DFT results

According to HSE, Ti4MoCu3 in P4/mmm, no. 123 has a density of states within about 0.2 eV of the Fermi level of 0.562 states/eV per atom, a spin polarisation near the Fermi level of 1.85 % and a largest spin moment on one atom of 1.010 μB.

At the r²SCAN level, Cu2MnSnS4 in I-4 (remark: not the ground state) shows a largest spin moment on one atom of 4.236 μB. Experimentally, Cu2MnSnS4 (I-42m) has an ordered moment of 4.28 μB (single crystal, for Mn, 2 K, single-crystal neutron diffraction).

According to PET-OMat-S (machine-learned potential), HfZrTiN3 in P6_3mc, no. 186 has a shear modulus (Hill average) of 130.1 GPa, a Young's modulus (Hill average) of 329.6 GPa, an elastic constant C11 of 443.2 GPa, an elastic constant C12 of 144.5 GPa, an elastic constant C13 of 112.3 GPa and an elastic constant C33 of 493.6 GPa.

According to PET-OMAD-S (machine-learned potential), BaCuAgSnGe in Imm2, no. 44 (remark: without LO-TO splitting) has a top optical phonon of 191 cm-1.

According to HSEsol, Be2Cd3STe4 in Imm2, no. 44 (at p = 2 GPa) has a computed band gap of 1.78 eV.

At the GGA-PBEsol level, Cd3HgSTe3 in P3m1 shows an elastic constant C44 of 11.81 GPa, a Poisson's ratio (Hill average) of 0.360, a longitudinal speed of sound in a polycrystal of 3.163 km/s, a transverse speed of sound in a polycrystal of 1.479 km/s and an elastic Debye temperature of 156.5 K.

At the r2SCAN+D3(BJ) level, InAl2As3 in Pmn2_1, no. 31 shows a computed smallest direct gap of 1.381 eV.

At the SevenNet-0 (machine-learned potential) level, Rb2TeSOF4 in Cm, no. 8 shows a volume of 21.2 Å³/atom.

According to HSE, SbAlF6 in R-3, no. 148 (remark: without LO-TO splitting) has a top optical phonon of 616 cm-1.

According to vdW-DF2, Sr2IrPtIn4 in Amm2, no. 38 has a density of states within about 0.2 eV of the Fermi level of 0.519 states/eV per atom.

According to SevenNet-l3i5 (machine-learned potential), Ti2Zn2NiCuAl2 in P-4m2, no. 115 has a shear modulus (Hill average) of 23.15 GPa, a Young's modulus (Hill average) of 65.21 GPa, an elastic constant C11 of 175.2 GPa, an elastic constant C12 of 70.59 GPa, an elastic constant C13 of 112.0 GPa and an elastic constant C33 of 126.5 GPa.

According to DFT-LDA, Cd3HgS2Te2 in P3m1, no. 156 (at p = 6 GPa) has a volume of 26.3 Å³/atom.

According to GGA-PBEsol, gallium antimonide-I ((111) in-plane biaxial strain of +2.4%, no out-of-plane cell relaxation) has an energy relative to the unstrained cell of 10.56 meV/atom and a mean in-plane stress, positive in tension of 2.740 GPa.

According to r²SCAN, LuInV2O8 in I-4m2, no. 119 has a static permittivity of 14.0.

According to r²SCAN, KNa2Au3SbP in R3m, no. 160 has a lattice constant a of 5.884 Å, a lattice constant c of 20.01 Å, a density of 6.882 g/cm³, a mean distance to the nearest neighbour of 2.758 Å, a shortest distance from Sb to its first shell of neighbours of 2.709 Å and a longest distance from Sb to its first shell of neighbours of 2.709 Å.

According to GGA-PBEsol, LuAgSSe in R-3m, no. 166 (+3% equibiaxial strain in (11-20)) has a computed smallest direct gap of 1.261 eV.

According to PET-OMat-S (machine-learned potential), TiNi5P in P4/mmm, no. 123 has a shear modulus (Hill average) of 78.64 GPa, a Young's modulus (Hill average) of 206.8 GPa, an elastic constant C11 of 266.4 GPa, an elastic constant C12 of 148.6 GPa, an elastic constant C13 of 144.0 GPa and an elastic constant C33 of 269.3 GPa.

According to r2SCAN+rVV10, Cr6AlGe in Pm-3, no. 200 has a density of states within about 0.2 eV of the Fermi level of 0.707 states/eV per atom.

According to OFR2, Ba3FeBi2O9 in P-3m1, no. 164 (at p = 3 GPa) has a net moment of 0.28 μB/atom.

At the vdW-DF3-opt2 level, HfSnS2Se2 in Cm, no. 8 shows a density of states within about 0.4 eV of the Fermi level of 0.252 states/eV per atom.

At the r²SCAN level, FrRbAg2TeSe in C2/m, no. 12 shows a density of 5.912 g/cm³, a mean distance to the nearest neighbour of 3.019 Å, a lattice constant a of 22.88 Å, a lattice constant b of 4.710 Å, a lattice constant c of 8.152 Å and a β of the conventional cell of 110.9 °.

At the GGA-PBEsol level, RaO2 in C2/m, no. 12 shows a highest zone-centre vibration of the computed cell of 893.7 cm⁻¹.

At the HSE12 level, GaAl3PNAs2 in Cm shows an energy of mixing from GaAl3N2As2 and GaAl3P2As2 in the Cmm2 structure of 27.08 meV/atom.

At the r2SCAN+rVV10 level, AlB2N3 in Cm, no. 8 ((001) in-plane biaxial strain of +2%, no out-of-plane cell relaxation) shows an energy relative to the unstrained cell of 11.44 meV/atom and a mean in-plane stress, positive in tension of 10.66 GPa.

According to r²SCAN, CsCl-type cobalt aluminide (sheared by +3.6% between the [110] and [001] axes) has a density of states within about 0.2 eV of the Fermi level of 0.397 states/eV per atom, a mean Fermi velocity of 3.122 10⁵ m/s, an energy relative to the unstrained cell of 7.327 meV/atom and a shear stress of 5.864 GPa.

According to PET-OMat-S (machine-learned potential), GaWO4F in P4/nmm has a shear modulus (Hill average) of 42.71 GPa, a Young's modulus (Hill average) of 108.3 GPa, an elastic constant C11 of 200.6 GPa, an elastic constant C12 of 75.92 GPa, an elastic constant C13 of 55.56 GPa and an elastic constant C33 of 63.26 GPa.

According to HSE, Sc2Mn3Ir in R-3m, no. 166 (remark: doubtful: it relaxed to a cell whose proportions differ from the given one's by over 8%; without LO-TO splitting) has a top optical phonon of 325 cm-1.

According to GGA-PBEsol, Cr2NiAu3Pd2 in Fmmm, no. 69 has a bulk modulus of 178 GPa.

According to rVV10, GeIBr in Pmn2_1, no. 31 has a volume of 34.2 Å³/atom.

At the HSE06+BSE level, BaPbTi2O6 in Pmm2, no. 25 shows a refractive index at 589 nm with excitons of 2.515.

According to GGA-PBEsol, NaRb4NBr2 in R-3m, no. 166 has a volume of 33.7 Å³/atom.

According to r²SCAN, GeSn9 in R3m (-1.5% biaxial strain in the (0001) plane) has a density of states within about 0.2 eV of the Fermi level of 0.048 states/eV per atom, an energy relative to the unstrained cell of 4.870 meV/atom and a mean in-plane stress, positive in tension of -1.561 GPa.